First-principles data

r2SCAN meta-GGA gives MgMn6P4 in P-6m2, #187 a lattice parameter along the a axis of 6.948 Å and a cell length c of 3.372 Å. DFT (PBEsol) gives In3Al2NP4 in Cm, #8 a calculated band gap E_g of 0.5 eV. DD-RSH-CAM predicts that an Er dopant on a Nb site (Er_Nb) in B-niobium pentoxide in C2/c, #15 (on 1 of 8 sublattice sites) (remark: doubtful: the run may have ended in a false, metastable or unconverged electronic or spin state) has a calculated largest spacing between adjacent energy levels near the Fermi level of 2.659 eV, a calculated HOMO-LUMO gap of 2.659 eV and a maximum site-projected spin moment of 3.823 μB. In the lab, Nb2O5 (phase not stated) shows a band gap of 3.4 eV (n-type). HSE06 hybrid DFT gives a Ga dopant on a Cd site (Ga_Cd) in BeCd3Te4 in P-43m, #215 (on 1 of 12 sublattice sites) a calculated largest spacing between adjacent energy levels near the Fermi level of 1.506 eV and a calculated HOMO-LUMO gap of 0.000 eV. MACE-MPA-0 (machine-learned potential) gives W5Ta2Mo2 in Immm, #71 a polycrystalline shear modulus in the Voigt-Reuss-Hill approximation of 132.2 GPa, a Hill-averaged Young's modulus of 350.8 GPa, a maximum phonon frequency at Γ (simulation cell) of 239.0 cm⁻¹, a mixing enthalpy with respect to I4/mmm W5Mo4 and I4/mmm W5Ta4 of -65.85 meV per atom, a Poisson's ratio (Hill) of 0.327 and an isotropic aggregate V_P of 5.568 km/s. r2SCAN meta-GGA predicts that a Pb dopant on a Ge site (Pb_Ge) (site 4 of 5) in SnGe8Si3 in C2, #5 (on 1 of 24 sublattice sites) has a lattice parameter along the a axis of 5.716 Å, a b of 17.11 Å, a cell length c of 5.711 Å, an average bond length at the dopant site (4 nearest neighbors) of 2.656 Å and a ΔV_atom/V_atom of 1.709 %. DFT-LDA predicts that Hf2Zr6ON in Fm-3m has a density of electronic states g(E) within roughly 0.4 eV on either side of the Fermi level of 0.845 states/eV per atom. PET-OMat-S (machine-learned potential) gives a neutral C vacancy (V_C) (site 1 of 2) in Si5C3 in I-42m, #121 (40-atom supercell, C-rich conditions) a formation energy E_f of 2.7 eV. OFR2 predicts that a Co dopant on a Ge site (Co_Ge) in A15 Mo3Ge (on 1 of 8 sublattice sites) (remark: doubtful: it includes the strain energy of another functional's geometry) has a substitutional energy of 0.8 eV. HSE06 hybrid DFT gives the (110) surface of NiPS in P21/c (7.7 Å film) a calculated band gap E_g of 0.0 eV. vdW-DF-cx gives CoPt2 in I4/mmm (remark: doubtful: it includes the strain energy of another functional's geometry) a heat of formation of -0.1 eV/atom. r2SCAN meta-GGA predicts that an As dopant on a Te site (As_Te) (next to 3 Re) in TaRe3S4Te4 in R3m, #160 (on 1 of 16 sublattice sites) has a density of electronic states g(E) within roughly 0.4 eV on either side of the Fermi level of 0.394 states/eV per atom. HSE06 hybrid DFT predicts that Cd5HgTe6 in C2 has a shortest interatomic contact of 2.840 Å. HSEsol predicts that a Sr dopant on a La site (Sr_La) in rhombohedral LaNiO3 (on 1 of 8 sublattice sites) has a net spin magnetic moment per cell of 7 μB and a maximum site-projected spin moment of 1.128 μB. HISS gives Fe2CoAl(110) surface in F-43m, #216 (8.0 Å thick layer) a calculated band gap E_g of 0.0 eV. r2SCAN meta-GGA predicts that Zr4Nb4Ni in I4/mmm, #139 has a calculated band gap E_g of 0.0 eV. DFT (PBEsol) predicts that neutral C on the N site (C_N) in Hf4TiCN4 in I4/m, #87 (30 atoms per supercell, pure elements as reference) has a formation energy E_f of 1.6 eV. HSE06 hybrid DFT predicts that LaPt3B in P4mm, #99 has a density of electronic states g(E) within roughly 0.4 eV on either side of the Fermi level of 0.120 states/eV per atom, a polycrystalline shear modulus in the Voigt-Reuss-Hill approximation of 65.47 GPa, a Hill-averaged Young's modulus of 174.9 GPa, a stiffness matrix element C11 of 253.0 GPa, a stiffness matrix element C12 of 151.3 GPa and a stiffness matrix element C13 of 131.5 GPa. HLE16 gives ordered Cd0.25Zn0.75Te(11-20) surface in R3m, #160 (4.4 Å thick layer) a calculated lowest direct band-gap energy E_dir of 3.073 eV. HSE06 hybrid DFT gives Sr2AuIn3 in Cm, #8 (remark: doubtful: it includes the strain energy of another functional's geometry) a heat of formation of -0.6 eV/atom. PBEsol+D3(BJ) gives Na5InO4(001) surface in Pmmn, #59 (10.9 Å thick layer) (remark: doubtful: it includes the strain energy of another functional's geometry) a γ_surf of 1.1 J m⁻². optPBE-vdW gives the (110) surface of MgPb4Se5 in C2/m (12.0 Å film) (remark: doubtful: it includes the strain energy of another functional's geometry) a γ_surf of 0.5 J m⁻². r2SCAN meta-GGA predicts that a Zn dopant on a Pt site (Zn_Pt) in CaF2-type platinum dialuminide (25% Zn doping) has a density of electronic states g(E) within roughly 0.4 eV on either side of the Fermi level of 0.341 states/eV per atom. DFT-LDA gives CuPt-ordered GaP0.5As0.5(11-20) surface (3.9 Å thick layer) a calculated band gap E_g of 1.6 eV. Experimentally, bulk GaP0.5As0.5 (alloy, F-43m) has a band gap of 2.0 eV (300 K). r2SCAN meta-GGA gives a Bi dopant on an As site (Bi_As) (8-fold site) in V3As2 in P4/m, #83 (on 1 of 16 sublattice sites) (remark: doubtful) a substitutional energy of 3.0 eV. DFT-LDA gives Ca5As4P4 in C2/m, #12 an orientationally averaged effective hole mass (harmonic average) of 0.547 m_0, a polycrystalline shear modulus in the Voigt-Reuss-Hill approximation of 39.32 GPa, a Hill-averaged Young's modulus of 95.39 GPa, a Poisson's ratio (Hill) of 0.213 and an isotropic aggregate V_P of 5.526 km/s. SevenNet-l3i5 (machine-learned potential) gives K4CuAgSb2 in C2/m, #12 a transverse acoustic velocity v_T in polycrystalline form of 1.425 km/s and a Debye characteristic temperature from elastic data of 146.1 K. HSE06 hybrid DFT gives ZrCuGa(100) surface in Pnma, #62 (9.7 Å thick layer) (remark: doubtful: it includes the strain energy of another functional's geometry) a γ_surf of 2.1 J m⁻². r2SCAN meta-GGA gives a Se dopant on a N site (Se_N) (site 2 of 8) in HfW3Mo4N8 in Pm, #6 (on 1 of 16 sublattice sites) a substitutional energy of 3.8 eV. PET-OMat-S (machine-learned potential) gives ZrSe in P63/mmc a bulk modulus B of 122 GPa. HSE12 predicts that Hg substituting for Zn (next to 4 Ta and 8 Zn) in TaCuZn2 in P4mm (1 in 16) has a density of electronic states g(E) within roughly 0.4 eV on either side of the Fermi level of 0.298 states/eV per atom. r2SCAN meta-GGA predicts that a neutral interstitial B atom (B_i) in MgSc2Sn in P4/mmm, #123 (32 atoms per supercell, pure elements as reference) has a formation energy E_f of 0.9 eV.